Computed values

PBEsol predicts that HfNbCS(11-20) surface [P-6m2, No. 187] (t_film = 8.3 Å) has a work function of 3.73 eV. r²SCAN predicts that FeNi2(001) surface [Cmcm, No. 63] (t_film = 5.2 Å) has a density of states within about 0.2 eV of the Fermi level of 0.757 states/eV per atom, a spin polarisation near the Fermi level of -63.56 % and a largest spin moment on one atom of 3.310 μB. HSE06 gives the Mn_Ti defect (3-fold site) in Ti8CN4 [R-3m, No. 166] (substituted fraction x = 1/16) a net spin moment of the cell of 3.196 μB and a largest spin moment on one atom of 3.861 μB. r²SCAN gives Pd2InGa [P4/mmm] a density of states within about 0.2 eV of the Fermi level of 0.348 states/eV per atom and a mean Fermi velocity of 8.664 10⁵ m/s. r²SCAN predicts that Pb substituting for La (site 1 of 2) in cubic La2O3 [Ia-3] (1 in 16) has a net spin moment of the cell of 1 μB and a largest spin moment on one atom of 0.221 μB. PBEsol gives Cd4ZnSSe4(11-20) surface [R3m, No. 160] (t_film = 8.4 Å) an ionization energy of 5.77 eV. HSE06 predicts that Ge substituting for C (next to 4 Si) in Ti2Si3C5 [Imm2] (1 in 25) (remark: doubtful: it includes the strain energy of another functional's geometry) has a substitution energy of 2.69 eV. r²SCAN predicts that the (100) surface of YbVO4 [I41/amd] (10.5 Å film) (remark: doubtful) has an ionization energy of 7.48 eV. r²SCAN gives AgInSe2O8 [C2/m, No. 12] a mean electron mass of 0.41 m_e. r²SCAN predicts that the neutral N_i defect in Ca8PdAu5 [I-4, No. 82] (calculated in a cell of 28 atoms) has a density of states within about 0.4 eV of the Fermi level of 0.498 states/eV per atom. DD-r2SCANH predicts that GaAl2N3 [P31m, No. 157] has a calculated widest gap near the Fermi level of 5.481 eV and a calculated gap between filled and empty levels of 5.481 eV. As measured, GaAl2N3 (alloy, P63mc) has a band gap of 4.87 eV (film, optical transmittance and reflectance). r²SCAN gives V3N2(0001) surface [R-3c, No. 167] (t_film = 4.7 Å) a work function of 5.25 eV.